strontium hafnate (P4/mbm), -1.5% biaxial strain in the (110) plane; DFT-PBEsol; volume 13.2 Å³ per atom
LaPb2TaO6 (Fm-3m); SevenNet-0 (machine-learned potential); volume 16.5 Å³ per atom
zinc-blende indium phosphide; r²SCAN+D3(BJ); volume 25.3 Å³ per atom [experiment: volume 25.03 Å³/atom (diffraction)]
ordered W0.5Mo0.5SeTe (P3m1), at 3 GPa; PBE+D3(BJ); volume 20.8 Å³ per atom
HfTiC2 (R-3m); SevenNet-0 (machine-learned potential); volume 11.4 Å³ per atom
Cs2LiYCl6 (P4/mmm), P4/mmm order with 33% unlike pairs; DFT-r2SCAN; volume 30.6 Å³ per atom [experiment: Cs2LiYCl6 (Fm-3m): volume 28.82 Å³/atom (diffraction)]
BaPbOS (R3m), +1% uniaxial strain along [0001]; DFT-PBE; volume 25.2 Å³ per atom
ordered Ti0.25Zr0.5Hf0.25Si (Pmm2); MACE-MPA-0 (machine-learned potential); volume 17.2 Å³ per atom
hexagonal tungsten trioxide (P6/mmm); r²SCAN+rVV10; volume 15.0 Å³ per atom [experiment: volume 14.99 Å³/atom (diffraction)]
Ti8Al4CN3 (P2/m), +2% biaxial strain in the (001) plane; DFT-PBE; volume 13.8 Å³ per atom
gallium phosphide (R-3m); PET-OMat-S (machine-learned potential); volume 21.1 Å³ per atom [experiment: GaP (F-43m): volume 20.24 Å³/atom (diffraction)]
lead chloride (Fm-3m), -3% uniaxial strain along [110]; MACE-MPA-0 (machine-learned potential); volume 29.2 Å³ per atom [experiment: unstrained PbCl2 (Pnma): volume 25.91 Å³/atom (diffraction)]
intermetallic Co2AgCu2 (R-3m); PET-OMat-S (machine-learned potential); volume 12.7 Å³ per atom
CdSnAs2 (P-4m2); PET-OMat-S (machine-learned potential); volume 29.6 Å³ per atom
europium indium silicide EuIn2Si2 (P4mm), +1.2% uniaxial strain along [001]; DFT-PBEsol; volume 27.5 Å³ per atom
potassium lithium tin nitride KLiSnN2 (P-4m2); DFT-PBEsol; volume 17.0 Å³ per atom
Al5B2P7 (Imm2), -1.5% biaxial strain in the (001) plane; PET-OMat-S+D3(BJ) (machine-learned potential); volume 17.1 Å³ per atom
lanthanum ruthenium bismuth oxide LaRu2BiO6 (R32); DFT-r2SCAN; volume 12.3 Å³ per atom
intermetallic Fe6PdPt (P4/mmm); DFT-PBEsol; volume 12.4 Å³ per atom
Al4Se3S (P3m1), -1.5% biaxial strain in the (0001) plane; PBE+D3(BJ); volume 23.2 Å³ per atom
Sr3NCl3 (Pm-3m); DFT-PBEsol; volume 25.9 Å³ per atom
rock-salt ZnO (Fm-3m), +2% uniaxial strain along [110]; DFT-r2SCAN; volume 9.8 Å³ per atom [experiment: unstrained ZnO (P63mc): volume 11.90 Å³/atom (293 K, diffraction)]
tantalum nitride (P-62m), +1% biaxial strain in the (0001) plane; DFT-PBEsol; volume 11.4 Å³ per atom [experiment: unstrained TaN (P-62m): volume 11.34 Å³/atom (diffraction)]
ordered Mg0.25Zn0.75O (Cm); rigid-ion Morse (force field); volume 11.7 Å³ per atom
ordered Cd0.4Zn0.6O (R3m); DFT-PBEsol; volume 13.5 Å³ per atom
La2BiAlO6 (P4/mmm); MACE-MPA-0 (machine-learned potential); volume 14.2 Å³ per atom
Li2BiAsO6 (P4/m), at 6 GPa; optB88-vdW; volume 11.5 Å³ per atom
lanthanum cobalt silicide LaCo2Si (R-3m); DFT-PBEsol; volume 16.9 Å³ per atom
Y2ScAsN4 (Pmm2), at 8 GPa; PET-MAD-S 1.6 (machine-learned potential); volume 12.8 Å³ per atom
bismuth chromium nickel oxide Bi2CrNiO6 (P4mm); SevenNet-0 (machine-learned potential); volume 12.9 Å³ per atom
indium selenide In6Se7 (P21/m); PET-MAD-S 1.6 (machine-learned potential); volume 26.3 Å³ per atom [experiment: In6Se7 (P21): volume 25.55 Å³/atom (diffraction)]
33R-silicon carbide; DFT-r2SCAN; volume 10.3 Å³ per atom [experiment: SiC (P3m1): volume 10.34 Å³/atom (diffraction)]